As measured, CF4 (C2/c) has a = 8.435, b = 4.32, c = 8.48 Å (diffraction, on the paper's own axes). Within HSE06+D3, alpha-CF$_{4}$ (C2/c) (remark: doubtful: two programs disagree under rVV10) is found to have a unit-cell edge length a of 8.515 angstrom, a unit cell dimension b of 4.311 angstrom and a lattice constant c of 8.393 angstrom.